| crystal | space group | system | functional | remark | result | observed |
|---|---|---|---|---|---|---|
| ZnSnAsP | I212121 | +3.6% uniaxial strain along [100] | DFT (PBEsol) | - | cell volume per atom 23.9 Å³/atom | - |
| tetragonal Na$_2$TlPS$_4$ | I$\bar{4}$2m | - | DSH | - | computed E$_g$ 4.40 eV | - |
| orthorhombic Rb$_2$Cu$_2$STe | Amm2 | uniaxial strain ∥ [010]: +1.5% | HSE06 hybrid DFT | - | computed lowest direct band-gap energy E$_{dir}$ 2.579 eV | - |
| BaSrIrO4 | Cmcm | - | mBEEF | doubtful: the cells may be in different spin or electronic states, so their differences needn't come from the stated change | DOS within ~0.4 eV of E$_F$ 0.455 states/eV per atom | - |
| V2WNb2 | R-3m | - | DFT (PBEsol) | - | DOS within ~0.2 eV of E$_F$ 1.241 states/eV per atom; G$_H$ 41.47 GPa; isotropic Young's modulus in the Voigt–Reuss–Hill (VRH) scheme 116.8 GPa; stiffness matrix element C11 260.9 GPa; stiffness matrix element C12 181.5 GPa; stiffness matrix element C13 189.0 GPa | - |
| HfSnMo2O10 | P-1 | - | HSE06 hybrid DFT | - | computed E$_g$ 4.49 eV | - |
| AgNi8CuSn2 | P3m1 | - | MACE-MPA-0 (machine-learned potential) | - | cell volume per atom 13.0 Å³/atom | - |
| Ga8TeSe4S3 | P3m1 | -1.6% biaxial strain in the (0001) plane | rev-vdW-DF2 | - | energy difference ΔE with respect to the unstrained lattice 4.803 meV/atom; average of the two in-plane principal stresses (tension taken as positive) -1.910 GPa | - |
| C6H16Al2Cl4N2 | P-1 | at 1 GPa | DSH | - | computed lowest direct band-gap energy E$_{dir}$ 9.470 eV | - |
| CuPt-ordered Ga$_2$PAs | - | under an applied pressure of 1 GPa | HSE06@PBE | - | computed E$_g$ 1.86 eV | Ga2PAs (alloy, F-43m) at ambient pressure: band gap = 2.0 eV (300 K) |
| orthorhombic Sn$_2$Si$_4$C$_5$Ge | Pmm2 | under an applied pressure of 5 GPa | r2SCAN meta-GGA | - | cell volume per atom 13.1 Å³/atom | - |
| rhombohedral RuVO$_3$ | R$\bar{3}$ | - | PBEsol+DMFT | - | maximum dynamically screened moment of a d shell in the paramagnetic state 0.788 μ_B; maximum short-time (τ = 0) d-shell moment 1.604 μ_B; effective mass enhancement 2.336 | - |
| AgCuZnSiS4 | I-4 | - | DFT (PBEsol) | - | harmonic mean of the directional hole effective masses 0.461 m_0 | - |
| orthorhombic Mg$_2$FeO$_4$ | Cmmm | UUD spin structure | WC | - | computed E$_g$ 0.00 eV | - |
| orthorhombic MnFe$_6$Co | Pmm2 | - | MEAM (force field) | - | cell volume per atom 11.7 Å³/atom | - |
| tetragonal SrCu$_4$Ge$_3$ | P4/mmm | constrained to the SrAg$_4$Ge$_3$ lattice | r2SCAN meta-GGA | - | average distance from each atom to its closest neighbor 2.693 angstrom; ⟨d⟩ from the Cu site to its 4 NNs 2.594 angstrom | - |
| cubic Cd$_7$Al | Fm$\bar{3}$m | - | r2SCAN meta-GGA | doubtful | DOS within ~0.2 eV of E$_F$ 0.321 states/eV per atom | - |
| tetragonal RbReO$_4$ | I4$_1$/a | (100) biaxial strain, ε = +2% | PBEsol0 | - | computed E$_g$ 6.44 eV | - |
| tetragonal Ti$_2$CrCoPt$_2$Al$_2$ | P$\bar{4}$m2 | - | TM | doubtful | DOS within ~0.4 eV of E$_F$ 0.450 states/eV per atom; electron spin polarization in an energy window around E$_F$ 51.28 %; max. atomic spin moment m$_s$ 1.333 μ_B | - |
| tetragonal MgHfZn | P4/nmm | - | PBEsol+SOC | - | DOS within ~0.2 eV of E$_F$ 0.568 states/eV per atom | - |
| orthorhombic SrYMg$_4$Pt$_2$ | Amm2 | uniaxial strain ∥ [100]: +2% | HSE06 hybrid DFT | - | DOS within ~0.2 eV of E$_F$ 0.440 states/eV per atom | - |
| α-NiMoO$_4$ | C2/m | - | r²SCAN+rVV10 | - | cell volume per atom 12.0 Å³/atom | - |
| orthorhombic Fe$_{12}$Al$_3$Ga | Imm2 | ferromagnetic | r2SCAN meta-GGA | - | DOS within ~0.4 eV of E$_F$ 0.552 states/eV per atom; electron spin polarization in an energy window around E$_F$ -42.76 %; max. atomic spin moment m$_s$ 2.473 μ_B | - |
| tetragonal CrCo$_5$Cu$_2$ | I4/mmm | - | DFT (PBEsol) | doubtful | DOS within ~0.2 eV of E$_F$ 1.277 states/eV per atom; electron spin polarization in an energy window around E$_F$ -49.79 %; G$_H$ 104.7 GPa; isotropic Young's modulus in the Voigt–Reuss–Hill (VRH) scheme 269.1 GPa; stiffness matrix element C11 303.1 GPa; stiffness matrix element C12 171.5 GPa | - |